First-principles data

Cr₃WO₈ [Pm], (001) plane strained biaxially by -1% by PBE → volume 11 Å³/atom
BiInSe3, sheet, +3% biaxial strain in its plane by PBEsol → calculated smallest direct gap 1.301 eV
GaInAsSb [P222₁] by PBE → lattice constant a 6.192 Å, lattice constant b 6.229 Å, lattice constant c 6.183 Å, density 5.309 g/cm³, mean distance to the nearest neighbour 2.625 Å
ReSTe [P6₃mc], using the WSTe cell parameters by SCAN → density of states within about 0.2 eV of the Fermi level 0.724 states/eV per atom
Ga₆ZnSiN₈ [P-42m] by PET-OMat-S (machine-learned potential) → formation energy -0.5 eV/atom
AlScLu₂O₆ [P4/mmm] by WC → calculated band gap 2.6 eV
HgAl [P-6m2] by PBE (remark: without LO-TO splitting) → highest zone-center phonon frequency 185 cm-1
MnHg2Ga2 [Fmmm] by PBEsol (remark: not the ground state) → formation energy 0.0 eV/atom
GaInPAs [R3m], (0001) plane strained biaxially by -1.2% by PET-MAD-S 1.6 (machine-learned potential) (remark: without LO-TO splitting) → highest zone-center phonon frequency 323 cm-1
La2FeAlO6 [Fm-3m], at 5 GPa by PBEsol (remark: doubtful) → volume 10 Å³/atom
TaVS5 [I4mm], on the lattice of TaNbS5 by PBE → density of states within about 0.2 eV of the Fermi level 0.548 states/eV per atom, spin polarisation near the Fermi level 42.32 %, largest spin moment on one atom 0.824 μB
ordered Hf₀.₅Zr₀.₅O₂ [P2₁/c], biaxially strained by +3% in the (001) plane, cell otherwise fixed by PBEsol → calculated band gap 3.5 eV
TiZr₂N₃ [C2/m], C2/m configuration, 44% heteroatomic pairs by PBE → density of states within about 0.4 eV of the Fermi level 0.376 states/eV per atom
CrInO₃ [R3c] by vdW-DF2 → hole mass (harmonic mean over directions) 3.018 m_e, largest spin moment on one atom 2.808 μB; vs experiment: CrInO3 (Pnma): ordered moment = 2.5 μB (for Cr, at 1.5 K, by neutron diffraction, on a polycrystal)
WMo3S8 [P-6m2] by r²SCAN+rVV10 → calculated smallest direct gap 1.700 eV
Sn₃CuO₄, two-dimensional (2D) nanosheet, +3% in-plane uniaxial strain perpendicular to the shortest lattice vector by PBEsol → spin polarisation near the Fermi level 10.35 %, largest spin moment on one atom 0.288 μB, energy relative to the unstrained cell 6.881 meV/atom, uniaxial stress, positive in tension 2.128 N/m
NbLiO₃ [C2/m] by PBE → hole mass (harmonic mean over directions) 1.492 m_e
HgSiCSe, two-dimensional (2D) nanosheet, +3% equibiaxial in-plane strain by PET-OMAD-S (machine-learned potential) → lowest optical phonon at the zone centre (negative if imaginary) 57.95 cm⁻¹
GaSc₂N₃ [P-3m1], (0001) plane strained biaxially by +1% by PBEsol → static dielectric constant 49
Co₂LaAs₂ [I4/mmm] by PBEsol → density 8.098 g/cm³, mean distance to the nearest neighbour 2.495 Å, lattice constant a 4.032 Å, lattice constant c 10.26 Å, mean distance from the As site to its 4 nearest neighbours 2.324 Å; vs experiment: a = 4.054 Å (295 K, powder X-ray diffraction)
AlB₃As₄ [C2/m] by r2SCAN (remark: doubtful: it includes the strain energy of another functional's geometry) → formation energy 0.2 eV/atom
AlGaNAs [Pmm2], ε = -3% along [001], all other strain components zero by PBEsol → density of states within about 0.2 eV of the Fermi level 0.134 states/eV per atom, energy relative to the unstrained cell 6.584 meV/atom, uniaxial stress, positive in tension -4.380 GPa
HgCd₂MgSe₄ [Pmm2], +3% strain applied along the [010] axis by HSE06@PBE → calculated smallest direct gap 1.197 eV
ordered Ge₁.₅Si₁.₅N₄ [C2], (010) plane strained biaxially by +1% by HSE06@PBE → calculated band gap 4.1 eV
SbSBr [Pnma], (100) plane strained biaxially by -1.2% by LDA → mean electron effective mass 0.31 m_e
Cu2Ni2O3 [Fddd] by r2SCAN → net magnetic moment 0.0 μB/atom
ZrSSe [P3m1] by r²SCAN+rVV10 → calculated smallest direct gap 1.559 eV
ordered Ga₀.₄Al₀.₆As [I-4m2], (001) plane strained biaxially by -1.6% by r²SCAN+D3(BJ) → volume 22 Å³/atom
Co₃PtSi₄ [R3] by r2SCAN → density of states within about 0.2 eV of the Fermi level 0.424 states/eV per atom
Ba2ZrTiO6 [P4/mmm], +3% uniaxial strain along [001] by r2SCAN → lattice constant a 4.090 Å, lattice constant c 8.410 Å, density 6.015 g/cm³, mean distance to the nearest neighbour 2.194 Å, shortest distance from O to its first shell of neighbours 1.994 Å, longest distance from O to its first shell of neighbours 2.211 Å
Bi₂Se [P-3m1], +3.6% strain applied along the [11-20] axis by PBE+D3(BJ) (remark: doubtful) → density of states within about 0.4 eV of the Fermi level 0.465 states/eV per atom, energy relative to the unstrained cell 5.027 meV/atom
TaInO₂ [R-3m] by PET-OMAD-S (machine-learned potential) (remark: without LO-TO splitting) → highest zone-center phonon frequency 535 cm-1